Formula & Space group & System & Theory & Remark & Result & experiment \\
\hline
(110) alpha-PbO2-type tin dioxide surface & Pbcn, No. 60 & 7.3 Å thick layer & DFT (PBEsol) & - & γ$_{surf}$ 1.25 J/m2 & - \\
BaRhF$_6$ (barium hexafluororhodate(IV)) & R$\bar{3}$m, No. 166 & - & hybrid DFT (HSE06) & - & maximum site-projected spin moment 0.752 μ_B & - \\
(100) TaYN$_2$O surface & Pnma, No. 62 & 5.7 Å thick layer & hybrid DFT (HSE06) & - & theoretical direct gap E$_g$,dir 3.180 eV & bulk TaYN2O (alloy, Pnma): band gap = 2.1 eV (diffuse reflectance) \\
Lu$_2$O$_2$Se (lutetium oxyselenide) & P6$_3$/mmc, No. 194 & - & MACE-MPA-0 (machine-learned potential) & - & lowest Γ-point phonon frequency excluding acoustic modes (imaginary reported as negative) 51.52 cm⁻¹ & - \\
Au3Sn2Bi & P21/m & - & MS0 & - & theoretical E$_{gap}$ 0.00 eV & - \\
Ta3NbV & C2/m & W substituting for Ta (next to 2 Nb, 8 Ta and 4 V), 16.7% W & SCAN & - & density of electronic states g(E) within roughly 0.4 eV on either side of the Fermi level 1.274 states/eV per atom & - \\
(100) Hg$_3$SeTe$_2$ surface & I$\bar{4}$m2, No. 119 & 9.1 Å thick layer & DFT (PBEsol) & - & average nearest-neighbor distance 2.693 Å; separation of the film's two opposite outermost atomic planes 7.346 Å; minimum distance between any two atoms 2.593 Å & - \\
(110) Cr$_3$W surface & Fm$\bar{3}$m, No. 225 & 10.3 Å thick layer & hybrid DFT (HSE06) & - & density of electronic states g(E) within roughly 0.2 eV on either side of the Fermi level 0.548 states/eV per atom & - \\
MgAg2TiSe4 & I-4 & neutral Ag-on-Ti antisite, 32-atom cell, from the pure elements & DFT (r2SCAN) & - & E$_f$ 5.14 eV & - \\
2H β-gallium selenide & - & substitutional iron on the selenium site, 1 in every 16 substituted & HSE06+D3(BJ) & doubtful: it includes the strain energy of another functional's geometry & ΔE$_{sub}$ 3.58 eV & - \\
ZnCoIr$_2$ & P4mm, No. 99 & - & DFT (r2SCAN) & - & magnetic moment per atom 0.40 μ_B/atom & - \\
Ga$_4$Pt$_3$RuY$_2$ & P$\bar{4}$m2, No. 115 & neutral ruthenium antisite on the platinum site (5-fold site), calculated in a cell of 40 atoms & EV93 & - & density of electronic states g(E) within roughly 0.4 eV on either side of the Fermi level 0.513 states/eV per atom & - \\